Formula; Symmetry; Case; Theory; Remark; Result; lab value
FeMn; Pm-3m; -; MACE-MPA-0 (machine-learned potential); -; formation energy per atom 0.05 eV per atom; -
ordered Ga0.75Al0.25N(010) surface; Cm; thickness t = 7.9 Å; DFT (r2SCAN); doubtful: it includes the strain energy of another functional's geometry; surface formation energy 2.10 J m-2; -
SnTaBa2O6; Fm-3m; -; DFT (r2SCAN); -; density of states N(E) averaged over approximately EF ± 0.4 eV 0.169 states/eV per atom; -
AlLiS2(11-20) surface; R3m; thickness t = 11.3 Å; vdW-DF-cx; -; theoretical energy gap 2.15 eV; -
Al3Cu2Ir; Cmmm; -; DFT (LDA); -; density of states N(E) averaged over approximately EF ± 0.4 eV 0.250 states/eV per atom; -
MnP-type NiSi; Pnma; Au_Ni, 6.25% Au doping; rev-vdW-DF2; -; density of states N(E) averaged over approximately EF ± 0.4 eV 0.305 states/eV per atom; -
HfSiC2; P3m1; -; DFT (PBEsol); -; average electron effective mass 0.32 m₀; -
AgMn3N; C222; -; DFT (LDA); -; "density of states N(E) averaged over approximately EF ± 0.4 eV 0.768 states/eV per atom; largest local spin magnetic moment μ_spin 3.174 Bohr magnetons"; AgMn3N (Pm-3m): ordered moment = 3.1 μB (powder, for Mn, 4.2 K, neutron diffraction)
RuTiO4; Cmmm; -; MACE-MPA-0 (machine-learned potential); -; cell volume per atom 10.9 Å³ per atom; -
Ga2NAs; P3m1; O substituting for N (site 2 of 2), 1 in 8; r2SCAN+D3(BJ)-ATM; -; theoretical ε(lowest unoccupied) − ε(highest occupied) 0.000 eV; -
SnHfS4(110) surface; Imma; thickness t = 5.1 Å; DFT (PBEsol); -; EA 4.89 eV; -
orthorhombic MnCaO3; -; -; DFT (LDA); not the ground state; net spin moment 0.60 μB/atom; -